Simulation summary

rVV10 run on C2H6Hg (P21/c, No. 14) finished: lattice parameter a = 7.221 Å, lattice parameter b = 7.895 Å, unit-cell edge length c = 7.550 Å, mass density = 4.013 g/cm³, average distance from each atom to its closest neighbor = 1.213 Å, angle β between the conventional lattice vectors a and c = 117.5 deg
DFT (r2SCAN) run on Zr2Ta2NbCo (C2/m, No. 12), uniaxially strained by +2% along [001] finished: lattice parameter a = 8.959 Å, lattice parameter b = 5.548 Å, unit-cell edge length c = 5.378 Å, mass density = 10.27 g/cm³, average distance from each atom to its closest neighbor = 2.781 Å, d_min(Zr–first shell) = 3.047 Å
DFT (r2SCAN) run on TiIrCoAl (F-43m, No. 216) finished: lattice parameter a = 5.995 Å, mass density = 10.05 g/cm³, average distance from each atom to its closest neighbor = 2.596 Å
DFT (PBEsol) run on TiRhCoGe (R3m, No. 160), biaxial ε∥ = +1.6%, (0001) plane finished: lattice parameter a = 4.274 Å, unit-cell edge length c = 10.13 Å, mass density = 8.771 g/cm³, average distance from each atom to its closest neighbor = 2.518 Å, d_min(Co–first shell) = 2.493 Å, maximum first-shell Co–neighbour separation r_max = 2.622 Å
DFT (r2SCAN) run on MgFeRh4Al2 (P4/mmm, No. 123) finished: lattice parameter a = 4.241 Å, unit-cell edge length c = 6.009 Å, mass density = 8.383 g/cm³, average distance from each atom to its closest neighbor = 2.588 Å
DFT (r2SCAN) run on Rh5Pt (Cmmm, No. 65) finished: lattice parameter a = 3.821 Å, lattice parameter b = 11.49 Å, unit-cell edge length c = 3.822 Å, mass density = 14.05 g/cm³, average distance from each atom to its closest neighbor = 2.676 Å
DFT (r2SCAN) run on PdTe5 (C2/m, No. 12) finished: lattice parameter a = 7.972 Å, lattice parameter b = 4.104 Å, unit-cell edge length c = 10.97 Å, mass density = 6.896 g/cm³, average distance from each atom to its closest neighbor = 2.812 Å, angle β between the conventional lattice vectors a and c = 93.23 deg
DFT (r2SCAN) run on SrMnSn (P4/nmm, No. 129), external pressure of 1 GPa finished: lattice parameter a = 4.647 Å, unit-cell edge length c = 7.630 Å, mass density = 5.266 g/cm³, average distance from each atom to its closest neighbor = 3.020 Å, d_min(Sn–first shell) = 2.829 Å, maximum first-shell Sn–neighbour separation r_max = 2.829 Å [observed: SrMnSn (P4/nmm) at ambient pressure: a = 4.65, c = 7.74 Å (diffraction)]
r2SCAN+D3(BJ) run on TiMoS4 (P-6m2, No. 187), biaxial ε∥ = +1%, (0001) plane finished: lattice parameter a = 3.276 Å, unit-cell edge length c = 12.09 Å, mass density = 4.020 g/cm³, average distance from each atom to its closest neighbor = 2.422 Å, d_min(Mo–first shell) = 2.425 Å, maximum first-shell Mo–neighbour separation r_max = 2.425 Å
DFT (PBEsol) run on WCrSi4C6 (P3m1, No. 156), biaxial ε∥ = +0.8%, (0001) plane finished: lattice parameter a = 3.115 Å, unit-cell edge length c = 15.75 Å, mass density = 5.274 g/cm³, average distance from each atom to its closest neighbor = 1.910 Å, d_min(Si–first shell) = 1.883 Å, maximum first-shell Si–neighbour separation r_max = 1.940 Å
DFT (r2SCAN) run on Ta5Mo (Cmmm, No. 65), external pressure of 4 GPa finished: lattice parameter a = 4.617 Å, lattice parameter b = 13.89 Å, unit-cell edge length c = 3.244 Å, mass density = 15.98 g/cm³, average distance from each atom to its closest neighbor = 2.787 Å, d_min(Mo–first shell) = 2.751 Å
r2SCAN+D3(BJ) run on GeCl2F2 (Fdd2, No. 43) (remark: doubtful) finished: lattice parameter a = 10.23 Å
HSE06+D3 run on cinnabar (mercury sulfide), biaxial ε∥ = +1.5%, (11-20) plane (remark: doubtful: two programs disagree under rev-vdW-DF2) finished: lattice parameter a = 4.321 Å [observed: unstrained HgS (cinnabar, P3121): a = 4.14, c = 9.49 Å]
r2SCAN+D3(BJ) run on C10H8BrN3O2 (P21/m, No. 11), biaxial ε∥ = +1%, (001) plane finished: lattice parameter a = 6.990 Å, lattice parameter b = 6.801 Å, unit-cell edge length c = 11.32 Å, mass density = 1.812 g/cm³, average distance from each atom to its closest neighbor = 1.202 Å, d_min(N–first shell) = 1.235 Å
r2SCAN+D3(BJ) run on C8H6Se2 (P21/c), at 6 GPa finished: lattice parameter a = 8.963 Å, lattice parameter b = 5.206 Å, unit-cell edge length c = 7.116 Å, mass density = 2.820 g/cm³, average distance from each atom to its closest neighbor = 1.210 Å, d_min(C–first shell) = 1.073 Å
DFT (r2SCAN) run on Hf2Ti4NiSb (Pm, No. 6), biaxial ε∥ = +1.6%, (100) plane finished: lattice parameter a = 5.132 Å, lattice parameter b = 5.245 Å, unit-cell edge length c = 5.335 Å, mass density = 8.427 g/cm³, average distance from each atom to its closest neighbor = 2.600 Å, d_min(Ti–first shell) = 2.469 Å
DFT (PBEsol) run on Rh8Co (I4/mmm, No. 139), external pressure of 2 GPa finished: lattice parameter a = 7.949 Å, unit-cell edge length c = 3.745 Å, mass density = 12.38 g/cm³, average distance from each atom to its closest neighbor = 2.626 Å, d_min(Co–first shell) = 2.632 Å, maximum first-shell Co–neighbour separation r_max = 2.634 Å
HSE06+D3 run on C28H12F4N4O2S2 (P-1, No. 2), external pressure of 4 GPa finished: lattice parameter a = 6.443 Å, lattice parameter b = 7.520 Å, unit-cell edge length c = 11.22 Å, mass density = 1.944 g/cm³, average distance from each atom to its closest neighbor = 1.232 Å, d_min(F–first shell) = 1.325 Å [observed: C28H12F4N4O2S2 (P-1): a = 7.971, b = 11.72, c = 7.066 Å (single crystal, 298 K, single-crystal X-ray diffraction, on the paper's own axes)]
HSE06+D3 run on C7H9NO2S (P1, No. 1) finished: lattice parameter a = 5.115 Å, lattice parameter b = 8.152 Å, unit-cell edge length c = 9.714 Å, mass density = 1.473 g/cm³, average distance from each atom to its closest neighbor = 1.157 Å, d_min(O–first shell) = 1.427 Å [observed: a = 5.156, b = 8.325, c = 9.858 Å (single crystal, 295 K, single-crystal X-ray diffraction, on the paper's own axes)]
HSE06+D3 run on C16H2Br2F10N4 (P-1, No. 2), external pressure of 4 GPa finished: lattice parameter a = 4.607 Å, lattice parameter b = 8.320 Å, unit-cell edge length c = 9.697 Å, mass density = 2.774 g/cm³, average distance from each atom to its closest neighbor = 1.337 Å, d_min(C–first shell) = 1.076 Å [observed: C16H2Br2F10N4 (P-1): a = 4.959, b = 8.559, c = 10.259 Å (single crystal, 100 K, single-crystal X-ray diffraction, on the paper's own axes)]
HSE06+D3 run on vanadium pentoxide (P-1, No. 2) finished: lattice parameter a = 4.943 Å, lattice parameter b = 4.928 Å, unit-cell edge length c = 5.077 Å, mass density = 3.122 g/cm³, average distance from each atom to its closest neighbor = 1.680 Å [observed: V2O5 (Pmmn): density = 3.357 g/cm³]
DFT (PBEsol) run on TaMoFe4 (P-3m1, No. 164) (remark: doubtful) finished: lattice parameter a = 4.656 Å, unit-cell edge length c = 7.688 Å, mass density = 11.51 g/cm³, average distance from each atom to its closest neighbor = 2.436 Å, d_min(Mo–first shell) = 2.724 Å, maximum first-shell Mo–neighbour separation r_max = 2.856 Å
DFT (r2SCAN) run on Heusler Co2MnGa (Fm-3m) finished: lattice parameter a = 5.680 Å, mass density = 8.790 g/cm³, average distance from each atom to its closest neighbor = 2.460 Å [observed: a = 5.77 Å (L21 full Heusler, 300 K, powder XRD)]
rev-vdW-DF2 run on H2MnO2 (C2/m, No. 12), biaxial ε∥ = -2%, (001) plane finished: lattice parameter a = 5.607 Å, lattice parameter b = 3.251 Å, unit-cell edge length c = 4.697 Å, mass density = 3.450 g/cm³, average distance from each atom to its closest neighbor = 1.218 Å, d_min(H–first shell) = 0.980 Å [observed: unstrained H2MnO2 (pyrochroite, P-3m1): density = 3.268 g/cm³ (calculated from X-ray cell)]
r2SCAN+D3(BJ) run on molybdenum hexafluoride (Pnma, No. 62), uniaxially strained by -0.75% along [001] (remark: doubtful: the pseudopotential, basis or grid may have caused an error) finished: lattice parameter a = 9.202 Å, lattice parameter b = 8.421 Å, unit-cell edge length c = 4.838 Å, mass density = 3.719 g/cm³ [observed: MoF6 (Pnma): a = 9.387, b = 8.53, c = 4.953 Å (diffraction, on the paper's own axes); unstrained MoF6 (orthorhombic, Pnma): density = 3.393 g/cm³ (173.83 K)]
DFT (r2SCAN) run on Ge6Si3C (R3m, No. 160), biaxial ε∥ = +2.4%, (0001) plane finished: lattice parameter a = 3.918 Å, unit-cell edge length c = 46.50 Å, mass density = 4.287 g/cm³, average distance from each atom to its closest neighbor = 2.313 Å, d_min(C–first shell) = 1.987 Å, maximum first-shell C–neighbour separation r_max = 1.987 Å
DFT (PBEsol) run on Pd3Co2In2 (C2/m, No. 12), biaxial ε∥ = +1.5%, (100) plane finished: lattice parameter a = 8.329 Å, lattice parameter b = 4.137 Å, unit-cell edge length c = 6.202 Å, mass density = 10.54 g/cm³, average distance from each atom to its closest neighbor = 2.549 Å, d_min(Pd–first shell) = 2.686 Å
DFT (r2SCAN) run on Co21Ga2B6 (Fm-3m, No. 225), external pressure of 2 GPa finished: lattice parameter a = 10.37 Å, mass density = 8.598 g/cm³, average distance from each atom to its closest neighbor = 2.098 Å, d_min(B–first shell) = 2.041 Å, maximum first-shell B–neighbour separation r_max = 2.087 Å, change in cell volume = -0.837 %
hybrid DFT (HSE06) run on NaLu2NbO6 (R3), R3 order with 100% unlike pairs finished: lattice parameter a = 5.566 Å, unit-cell edge length c = 14.89 Å, mass density = 7.006 g/cm³, average distance from each atom to its closest neighbor = 2.060 Å
DFT (r2SCAN) run on BaSrTl2I6 (R3, No. 146) finished: lattice parameter a = 8.750 Å, unit-cell edge length c = 22.75 Å, mass density = 4.608 g/cm³, average distance from each atom to its closest neighbor = 3.356 Å, d_min(Tl–first shell) = 3.503 Å, maximum first-shell Tl–neighbour separation r_max = 3.557 Å
DFT (r2SCAN) run on Tl3TeO3F3 (R3, No. 146) (remark: doubtful: two programs disagree under PBEsol) finished: lattice parameter a = 6.145 Å
DFT (r2SCAN) run on BaAgIn6 (P4/mmm) finished: lattice parameter a = 5.001 Å, unit-cell edge length c = 8.904 Å, mass density = 6.965 g/cm³, average distance from each atom to its closest neighbor = 2.994 Å